DFT results

GaNiTa (P-62m), (0001) in-plane biaxial strain of +2% by DFT (PBEsol) -> theoretical band gap Eg 0.0 eV
Bi4SnCd3Cu4 (P-43m) by r2SCAN meta-GGA -> theoretical band gap Eg 0.0 eV
KGdSe2 (R-3m) by B3PW91 -> theoretical band gap Eg 3.0 eV
PtZrTiS6 (P3m1), at 3 GPa by rev-vdW-DF2 -> theoretical band gap Eg 0.0 eV
Ge4Se3Te (Pm) by ωB97X -> theoretical band gap Eg 4.5 eV
C4H16Cl6N2Pt (Immm), -2.4% uniaxial strain along [100], other dimensions held by rVV10 -> theoretical band gap Eg 1.9 eV
Hf6ZnBi2 (P-62m) by HSE06 hybrid DFT -> theoretical band gap Eg 0.0 eV
Al2WTi3 (P4/mmm) by r²SCAN-L -> theoretical band gap Eg 0.0 eV
LuSiO (R-3m), under +3.38% shear between [11-20] and [1-100] by B3LYP -> theoretical band gap Eg 1.7 eV
Ga2In2As3Sb (Fmm2) by HSE03 -> theoretical band gap Eg 0.2 eV
CaAgSb (Pnma), +1.5% biaxial strain in the (001) plane by MVS -> theoretical band gap Eg 0.6 eV
pyrite-type palladium diselenide, -1% uniaxial strain parallel to [010] by DFT-LDA -> theoretical band gap Eg 0.0 eV; vs measured: unstrained PdSe2 (layered pentagonal, Pbca): band gap = 0.49 eV (300 K, photoconductor spectral response)
AuMn3Ti2 (P63/mmc) by AM05 -> theoretical band gap Eg 0.0 eV
Rb2LaReN4 (I-4), at 0.5 GPa by HSE06 hybrid DFT -> theoretical band gap Eg 2.9 eV
wurtzite indium arsenide (P63mc), (10-10) in-plane biaxial strain of +0.8% by DFT (PBEsol) -> theoretical band gap Eg 0.0 eV; vs measured: InAs (wurtzite, P63mc): band gap = 0.44 eV (nanostructure, 300 K, polarized photocurrent spectroscopy)
scandium oxide (R-3c) by HSE06 hybrid DFT -> theoretical band gap Eg 6.1 eV; vs measured: Sc2O3 (Ia-3): band gap = 5.9 eV (single crystal)